Calculated properties

Compound	Space group	Case	Functional	Remark	Result	experiment
ZrTiO4 (zirconium titanate)	I-4m2, tetragonal	+1% isotropic strain within the (001) plane	PBEsol	-	lattice constant a 3.926 Å; lattice constant c 10.01 Å; density 4.370 g/cm³; mean distance to the nearest neighbour 1.983 Å; shortest distance from Ti to its first shell of neighbours 1.957 Å; longest distance from Ti to its first shell of neighbours 1.993 Å	unstrained ZrTiO4 (orthorhombic, Pbcn): density 5.06 g/cm³
Ga2NP	P-6m2, hexagonal	-	PBE+D3(BJ)	-	formation energy 0.36 eV/atom	-
NiAl (nickel monoaluminide)	C2/m, monoclinic	-1% isotropic strain within the (010) plane	r2SCAN	-	volume 12.1 Å³/atom	unstrained NiAl (Pm-3m): volume 11.96 Å³/atom (diffraction)
BiSb3SeTe5	Cm, monoclinic	-3% isotropic strain within the (001) plane	r²SCAN+D3(BJ)	-	longest distance from Te to its first shell of neighbours 3.218 Å; strain normal to the (001) plane 3.224 %	-
Ta3NiSi4	Pm, monoclinic	-	PBEsol	-	density 10.29 g/cm³; mean distance to the nearest neighbour 2.402 Å; lattice constant a 4.895 Å; lattice constant b 3.743 Å; lattice constant c 6.384 Å; β of the conventional cell 100.1 °	-
Ta2O5 (tantalum(V) oxide)	Pmmn, orthorhombic	-1.5% uniaxial strain parallel to [010]	PET-OMAD-S (machine-learned potential)	-	volume 13.7 Å³/atom	unstrained Ta2O5 (Pmmm): volume 12.73 Å³/atom (diffraction)
SbGaSe2Te	-	isolated sheet	PBE	doubtful	ionization potential 4.26 eV	-
BiSbS3	C2, monoclinic	+1% isotropic strain within the (001) plane	PBEsol	-	hole mass (harmonic mean over directions) 0.655 m_e; energy relative to the unstrained cell 0.516 meV/atom; mean in-plane stress, positive in tension 0.395 GPa	-
In2GaAlO4	P-3m1	-	MACE-MPA-0 (machine-learned potential)	-	bulk modulus 131 GPa	-
TiTaC2	Pmmn	+1.5% shear strain between [001] and [100]	r2SCAN	-	density of states within about 0.2 eV of the Fermi level 0.285 states/eV per atom; energy relative to the unstrained cell 1.899 meV/atom; shear stress 3.764 GPa	-
MoSSe	P-6m2, hexagonal	(0001) in-plane biaxial strain of +2%, no out-of-plane cell relaxation	GFN1-xTB (tight binding)	doubtful: it relaxed to a cell whose proportions differ from the given one's by over 8%	lowest optical phonon at the zone centre (negative if imaginary) 14.97 cm⁻¹	-
Bi2Al4O9	Pbam	-2% biaxial strain in the (001) plane	PBEsol	-	lattice constant a 7.537 Å; lattice constant b 7.986 Å; lattice constant c 5.777 Å; density 6.397 g/cm³; mean distance to the nearest neighbour 1.852 Å; shortest distance from O to its first shell of neighbours 1.737 Å	Bi2Al4O9 (Pbam): a = 7.722, b = 8.112, c = 5.703 Å (diffraction, on the paper's own axes); unstrained Bi2Al4O9 (Pbam): density 6.12 g/cm³
PbAsO3	Fm-3m, cubic	under 8 GPa	WC	-	computed smallest direct gap 1.120 eV	-
Ba2SrSn3O9	P4/mmm, tetragonal	-1.5% isotropic strain within the (001) plane	PBEsol	-	lattice constant a 4.043 Å; lattice constant c 12.42 Å; density 7.053 g/cm³; mean distance to the nearest neighbour 2.198 Å; shortest distance from Ba to its first shell of neighbours 2.859 Å; longest distance from Ba to its first shell of neighbours 2.921 Å	-
NbAl	Cmmm, orthorhombic	-	r2SCAN	-	volume 16.7 Å³/atom	-
W3SiC4	P-43m, cubic	-	PET-OMat-S (machine-learned potential)	without LO-TO splitting	highest zone-center phonon 726 cm-1	-
Pt4Bi7Sb	R3, rhombohedral	-	r2SCAN	-	density of states within about 0.4 eV of the Fermi level 0.295 states/eV per atom	-
SnF2 (tin(II) fluoride)	P41212, tetragonal	+1.6% uniaxial strain parallel to [100]	PET-OMat-S (machine-learned potential)	-	lowest optical phonon at the zone centre (negative if imaginary) 35.76 cm⁻¹	-
EuFe6Sn6	Cmcm, orthorhombic	-	PBE+U	-	volume 17.9 Å³/atom	-
ilmenite nickel titanium oxide	-	-2.4% isotropic strain within the (0001) plane	rigid-ion Morse (force field)	-	energy relative to the unstrained cell 16.39 meV/atom; mean in-plane stress, positive in tension -10.86 GPa	-
half-Heusler NbRuSb	-	-	PBE	without LO-TO splitting	highest zone-center phonon 223 cm-1	-
wurtzite zinc(II) sulfide	-	-	LDA	-	bulk modulus 87 GPa	bulk modulus 76 GPa (single crystal)
Al2S3 (aluminium sulphide)	Cc, monoclinic	-1.5% isotropic strain within the (001) plane	PBEsol	-	electron effective mass 0.47 m_e	-
Mn2SnS4	Cmmm	-	HSE06	-	magnetic moment 0.00 μB/atom	-
Sc4AlN5	R-3m, rhombohedral	uniaxial ε_[11-20] = -1.5%, ε_⊥ = 0	PBE	-	mean distance to the nearest neighbour 2.191 Å; shortest distance from Al to its first shell of neighbours 2.113 Å; longest distance from Al to its first shell of neighbours 2.149 Å	-
Hf2TiC3	P2/m, monoclinic	-3.6% isotropic strain within the (001) plane	SCAN	-	density of states within about 0.4 eV of the Fermi level 0.126 states/eV per atom	-
ScB6N7	Fmm2, orthorhombic	with the lattice vectors of AlB6N7	r²SCAN+rVV10	-	computed band gap 2.11 eV	-
InAlP2	P-4m2, tetragonal	+1.6% uniaxial strain parallel to [001]	GLLB-SC	-	computed band gap 2.54 eV	Al0.5In0.5P (alloy, F-43m): smallest direct gap 2.69 eV (film, 5 K)
Pb2SSe	R-3m, rhombohedral	-1% uniaxial strain parallel to [1-100]	LDA	-	volume 26.0 Å³/atom	-
W3MoO12	P4/mmm, tetragonal	-1% uniaxial strain parallel to [100]	PBEsol	-	lattice constant c 3.807 Å; density 6.387 g/cm³; mean distance to the nearest neighbour 1.891 Å; shortest distance from Mo to its first shell of neighbours 1.875 Å; longest distance from Mo to its first shell of neighbours 1.903 Å; mean transverse strain 0.074 %	-
MoS2 (molybdenum(IV) sulfide)	-	isolated sheet, in-plane strain: +1.6%, biaxial	PBEsol	without LO-TO splitting	highest zone-center phonon 465 cm-1	-
SnSi3C2Ge2	Pmm2, orthorhombic	-	PBEsol	-	volume 16.3 Å³/atom	-